1. Ta₂O₅ (Cmmm, #65), uniaxially strained by +4.5% along [001], zero transverse strain: HSE06@PBE calculated Eg (direct) 4.037 eV; vs experimental value: unstrained Ta2O5 (Amm2): band gap 4.0 eV (powder, diffuse reflectance)
2. MgCd₂Zn₂S₅ (R3m, #160): PBE+D3(BJ) calculated Eg (direct) 1.424 eV
3. Ba2SbTaO6 (Fm-3m), at 2.5 GPa: HSEsol calculated Eg (direct) 2.470 eV
4. M'-LuTaO4 (P2/c), at 5 GPa: mBJ calculated Eg (direct) 5.548 eV